{"formula": "GeSi2Sn3", "sg": "No. 156", "case": "ε_biax = -1% in the (10-10) plane", "xc": "PBE", "volume per atom [Å³/atom]": 28}
{"formula": "LiNbO3", "sg": "P21/c", "case": "+2% uniaxial strain along [010]", "xc": "PBEsol", "volume per atom [Å³/atom]": 12, "expt.": "unstrained LiNbO3 (R3c): volume = 10.62 Å³/atom (293 K, diffraction)"}
{"formula": "La3O12Ti4Y", "sg": "No. 229", "xc": "PBEsol", "volume per atom [Å³/atom]": 12}
{"formula": "CdMgO4Zn2", "sg": "No. 156", "xc": "PBE", "volume per atom [Å³/atom]": 13}
{"formula": "NaLaSn2O6", "sg": "Fm-3m", "case": "at 12 GPa", "xc": "PBE", "volume per atom [Å³/atom]": 13}
{"formula": "C2MoTa", "sg": "No. 123", "xc": "SevenNet-0 (machine-learned potential)", "volume per atom [Å³/atom]": 11}
{"formula": "Al2CuRh", "sg": "No. 225", "xc": "PBEsol", "volume per atom [Å³/atom]": 13}
{"formula": "H3LiSn", "sg": "No. 99", "xc": "MACE-MPA-0 (machine-learned potential)", "volume per atom [Å³/atom]": 18}
{"formula": "vacancy-ordered double perovskite Br6Rb2Sn", "sg": "No. 225", "case": "ε_biax = -1.5% in the (001) plane", "xc": "CHGNet 0.3.0+D3(BJ) (machine-learned potential)", "volume per atom [Å³/atom]": 33}
{"formula": "Hf3Si8Ti5", "sg": "No. 6", "xc": "PET-MAD-S 1.6 (machine-learned potential)", "volume per atom [Å³/atom]": 16}
{"formula": "AgO4VZn", "sg": "No. 91", "xc": "PBE+U", "volume per atom [Å³/atom]": 12}
{"formula": "Ga2N3Sc", "sg": "No. 156", "xc": "LDA", "volume per atom [Å³/atom]": 12}
{"formula": "Cu", "xc": "PBEsol", "volume per atom [Å³/atom]": 11, "expt.": "volume = 11.81 Å³/atom (diffraction)"}
{"formula": "AlAsGaIn2Sb3", "sg": "No. 38", "xc": "PBEsol", "volume per atom [Å³/atom]": 30}
{"formula": "Al2NP", "sg": "R3m", "xc": "MACE-MPA-0 (machine-learned potential)", "volume per atom [Å³/atom]": 15}
{"formula": "CdCs2H6Pb", "sg": "No. 225", "xc": "PBEsol+D3", "volume per atom [Å³/atom]": 16}
{"formula": "As2Ga3Sb", "sg": "No. 156", "xc": "SevenNet-l3i5 (machine-learned potential)", "volume per atom [Å³/atom]": 26}
{"formula": "rock salt CdTe", "xc": "CHGNet 0.3.0 (machine-learned potential)", "volume per atom [Å³/atom]": 29, "expt.": "CdTe (F-43m): volume = 34.01 Å³/atom (diffraction)"}
{"formula": "ReS9TeW", "sg": "No. 156", "xc": "PBEsol", "volume per atom [Å³/atom]": 29}
{"formula": "Al4AsSb3", "sg": "No. 215", "xc": "PBEsol", "volume per atom [Å³/atom]": 27}
{"formula": "Na5SrCaP3", "sg": "I-4m2", "xc": "PET-OMat-S+D3(BJ) (machine-learned potential)", "volume per atom [Å³/atom]": 24}
{"formula": "AlAs3BGa", "sg": "No. 156", "case": "ε_biax = +1.6% in the (0001) plane", "xc": "r2SCAN", "volume per atom [Å³/atom]": 20}
{"formula": "GaO4P", "sg": "No. 82", "xc": "SevenNet-l3i5+D3(BJ) (machine-learned potential)", "volume per atom [Å³/atom]": 15, "expt.": "GaO4P (P3121): volume = 12.74 Å³/atom (293 K, diffraction)"}
{"formula": "In3Al3P4As2", "sg": "Cm", "case": "-0.8% biaxial strain in the (010) plane", "xc": "PBEsol", "volume per atom [Å³/atom]": 23}
{"formula": "Al3AsP2", "sg": "No. 156", "xc": "PBE", "volume per atom [Å³/atom]": 22}
{"formula": "CoRu3", "sg": "No. 44", "case": "[010] axis strained uniaxially by +1.5%", "xc": "PET-OMat-S (machine-learned potential)", "volume per atom [Å³/atom]": 13}
{"formula": "Se3Te5W4", "sg": "No. 6", "xc": "optB88-vdW", "volume per atom [Å³/atom]": 25}
{"formula": "BN", "sg": "Fm-3m", "xc": "non-SCC DFTB (tight binding)", "volume per atom [Å³/atom]": 7, "expt.": "BN (F-43m): volume = 5.91 Å³/atom (diffraction)"}
{"formula": "MoTaW6", "sg": "No. 10", "case": "ε_biax = +1% in the (001) plane", "xc": "PET-OMAD-S (machine-learned potential)", "volume per atom [Å³/atom]": 16}
{"formula": "AgCo2Cu", "sg": "No. 160", "xc": "SevenNet-0 (machine-learned potential)", "volume per atom [Å³/atom]": 13}
{"formula": "VTiSi", "sg": "F-43m", "xc": "r2SCAN", "remark": "doubtful", "volume per atom [Å³/atom]": 18}
{"formula": "SnGe", "sg": "P63mc", "xc": "r2SCAN", "volume per atom [Å³/atom]": 29}